[r2SCAN] NaAgLi₂H₈N₄ (space group C2, no. 5) (remark: doubtful: it includes the strain energy of another functional's geometry): excess enthalpy over a mechanical mixture of Fdd2 NaLiH₄N₂ and Fdd2 AgLiH₄N₂ = 1.575 meV/atom
[r2SCAN] SnSi5Ge5C (space group Pm), Al substituting for Si (site 1 of 5), 1 in 10: density of states within about 0.4 eV of the Fermi energy = 0.104 states/eV per atom
[r2SCAN] PbCdSeTe (space group R3m, no. 160): E_form = -0.54 eV per atom
[MACE-MPA-0 (machine-learned potential)] Al₁₂AgAu₃ (space group Im3̄m, no. 229): highest zone-center phonon frequency of the computed cell = 282.3 1/cm, excess enthalpy over a mechanical mixture of Pm3̄m Al₃Ag and Pm3̄m Al₃Au = 1.965 meV/atom
[PBEsol] K₃TaNb₂O₉ (space group Cm, no. 8), N substitutional on O (N_O) (site 6 of 6), N doping level: 11.1%: computed max. energy gap near E_F = 0.872 eV, computed energy gap between occupied and unoccupied states = 0.000 eV
[rev-vdW-DF2] SnCuO₂ (space group Cm, no. 8), 2D slab, 1 ML (remark: doubtful: the k-mesh, or the interpolation on it, may be too coarse): density of states within about 0.2 eV of the Fermi energy = 0.285 states/eV per atom
[PBE] Si₃GeO₈ (space group R3̄, no. 148), Sb substitutional on Si (Sb_Si), substitution level 1/6 (remark: doubtful: the moment doesn't fit the electron count, so bands are partly filled on this k-mesh): cell spin magnetic moment = 0.795 μ_B, largest local spin magnetic moment μ_spin = 0.142 μ_B
[r2SCAN] α-VSO5 (space group P4/n), neutral O vacancy (1-fold site), 28-atom cell: mean outward displacement of first-shell atoms from the defect site = 0.621 Å, largest displacement of a host atom = 0.621 Å
[CHGNet 0.3.0 (machine-learned potential)] Cs₂AgGaF₆ (space group Fm3̄m, no. 225), (110)-oriented surface, 6.4 Å thick film: specific surface energy = 0.21 J/m²
[SevenNet-l3i5 (machine-learned potential)] CuAu-ordered InGaSb₂, neutral vacant In site (Va_In), 32-atom simulation cell, with respect to the elemental phases: formation enthalpy = 0.99 eV
[AM05] Cd2Zn2S3Se (space group Pm): computed max. energy gap near E_F = 1.198 eV, computed energy gap between occupied and unoccupied states = 1.198 eV
[LDA] Ge₂SbAsTe₅ (space group P3m1, no. 156), neutral vacant Te site (Va_Te) (next to 3 As and 3 Ge), 36-atom simulation cell, with respect to the elemental phases (remark: doubtful: it includes the strain energy of another functional's geometry): formation enthalpy = 2.44 eV
[PBEsol] insoluble anhydrite (CaSO₄), (100)-oriented surface, 7.0 Å thick film: conduction band minimum below the vacuum level = 1.76 eV
[PBE] 1H-CaAlSi (space group P6̄m2, no. 187), (112̄0)-oriented surface, 10.5 Å thick film: E_vac − E_F = 4.09 eV
[LDA] WAsBr, 2D slab, biaxially strained in-plane by +2% (remark: doubtful): conduction band minimum below the vacuum level = 5.32 eV
[PBEsol] HfTiO₄ (space group P2₁, no. 4), (001)-oriented surface, 10.1 Å thick film: specific surface energy = 2.56 J/m²
[PBEsol] SnPtSe4 (space group P2/m), sheet, 2 layers: ionization potential = 5.33 eV
[MEAM (force field)] L10 FeNi (space group P4/mmm): cell volume per atom = 11.5 Å³ per atom [measured: volume = 11.49 Å³/atom (diffraction)]
[PBE] Ni₂CuSn (space group Ama2, no. 40): cell volume per atom = 13.5 Å³ per atom [measured: Ni2CuSn (Fm-3m): volume = 13.05 Å³/atom (diffraction)]
[r2SCAN+rVV10] HfZr₂Se₆, As substitutional on Se (As_Se) in a sheet, substitution level 1/24: E_vac − E_F = 5.97 eV
[rev-vdW-DF2] Zr2SSe3 (space group P3m1), P substituting for Se (site 2 of 3), 1 in 12: computed energy gap between occupied and unoccupied states = 0.000 eV
[BLYP] BiSb₃Te₆, neutral Sb-on-Te antisite (Sb_Te) (site 2 of 6) in a sheet, 20-site supercell (remark: doubtful): E_vac − E_F = 4.73 eV
[EAM (force field)] WMo₂ (space group Fmmm, no. 69), (010)-oriented surface, 9.0 Å thick film: specific surface energy = 2.31 J/m²
[LDA] Cd₃InGaSnO₈ (space group Cm, no. 8): electron band mass = 0.14 m_e